Computed values

BiScSeTe2 in R3m, No. 160 by PBE+D3(BJ) → formation energy from the elements -0.8 eV atom⁻¹
CsO3Cl in P2_1/m, No. 11 by MACE-MPA-0 (machine-learned potential) → formation energy from the elements -0.9 eV atom⁻¹ [observed: CsO3Cl (R3m): formation enthalpy -412 kJ/mol (298.15 K)]
Li6Hf2S7 in C2/c, No. 15 by PBE → formation energy from the elements -1.5 eV atom⁻¹
ordered AlTe0.25Se0.5S0.25 in P3m1, No. 156 by LDA → formation energy from the elements -0.6 eV atom⁻¹
Mg2HfSiO6 in R3 by r2SCAN (remark: doubtful: it includes the strain energy of another functional's geometry) → formation energy from the elements -3.2 eV atom⁻¹
SrVAs2 in P2_1/c, No. 14 by PBEsol → formation energy from the elements -0.6 eV atom⁻¹
ordered MgSn0.5Si0.5O3 in R3, No. 146 by r2SCAN → formation energy from the elements -2.6 eV atom⁻¹
Li3NbO8 in I-42m, No. 121 by MACE-MPA-0 (machine-learned potential) → formation energy from the elements -1.5 eV atom⁻¹
Ir2TlSi2 in P-3m1, No. 164 by PBEsol → formation energy from the elements 0.0 eV atom⁻¹
WVP2Cl2 in P-6m2, No. 187 by PBE (remark: doubtful: it includes the strain energy of another functional's geometry) → formation energy from the elements 0.0 eV atom⁻¹
CdFe2O4 in I4_1/amd, No. 141 by PBEsol → formation energy from the elements -1.2 eV atom⁻¹ [observed: CdFe2O4 (Fd-3m): formation enthalpy -1065 kJ/mol, or -1.5769 eV/atom (298 K)]
Ba4FeTaO8 in Cmmm by PBE+U → formation energy from the elements -3.0 eV atom⁻¹
Nb2Mo4IrPt in Pm by PBEsol (remark: doubtful: it includes the strain energy of another functional's geometry) → formation energy from the elements -0.2 eV atom⁻¹
NbP in P-6m2 by SevenNet-l3i5 (machine-learned potential) → formation energy from the elements -1.0 eV atom⁻¹
CaCuO2 in P4/mmm, No. 123 by PBE → formation energy from the elements -1.8 eV atom⁻¹
MnPtTe2 in P-3m1, No. 164 by LDA → formation energy from the elements 0.0 eV atom⁻¹
Ba2SrSn3O9 in P-3m1, No. 164 by PBE → formation energy from the elements -2.2 eV atom⁻¹
Ru4BiP in P4mm by LAK → formation energy from the elements 0.2 eV atom⁻¹
Bi3AlO6 in Imm2, No. 44 by r2SCAN+D3(BJ)-ATM (remark: doubtful: it includes the strain energy of another functional's geometry) → formation energy from the elements -1.6 eV atom⁻¹
HfNb3N4 in R-3m, No. 166 by PBEsol → formation energy from the elements -1.4 eV atom⁻¹
CoAu2O4 in Pnma by PBE+U → formation energy from the elements -0.7 eV atom⁻¹
Ga5AlN6 in R3 by PBEsol → formation energy from the elements -0.8 eV atom⁻¹
Ta2Ru2CN3 in P3m1, No. 156 by optB88-vdW (remark: doubtful: it includes the strain energy of another functional's geometry) → formation energy from the elements -0.1 eV atom⁻¹
KTlI2 in P-3m1, No. 164 by PBE → formation energy from the elements -1.2 eV atom⁻¹
Ti2PdNiSi2 in P2_1/m, No. 11 by r2SCAN → formation energy from the elements -0.9 eV atom⁻¹
CuGaSTe in R3m, No. 160 by PET-MAD-S 1.6+D3(BJ) (machine-learned potential) → formation energy from the elements -0.5 eV atom⁻¹
Ta2V3CN4 in Amm2, No. 38 by revPBE (remark: doubtful: it includes the strain energy of another functional's geometry) → formation energy from the elements -0.8 eV atom⁻¹
V2W3N5 in P-6m2, No. 187 by PET-OMat-S (machine-learned potential) → formation energy from the elements -0.6 eV atom⁻¹
vacancy-ordered double perovskite Rb2SnCl6 by PBEsol → formation energy from the elements -1.5 eV atom⁻¹ [observed: formation enthalpy -1.761 eV/atom (powder, 298 K, solution calorimetry)]
BiSbSTe2 in R3m by PBE+D3(BJ) → formation energy from the elements -0.3 eV atom⁻¹
LiFeP in P4/nmm, No. 129 by PBEsol → formation energy from the elements -0.7 eV atom⁻¹
HgMgSeTe in R3m by PBE+D3(BJ) → formation energy from the elements -0.6 eV atom⁻¹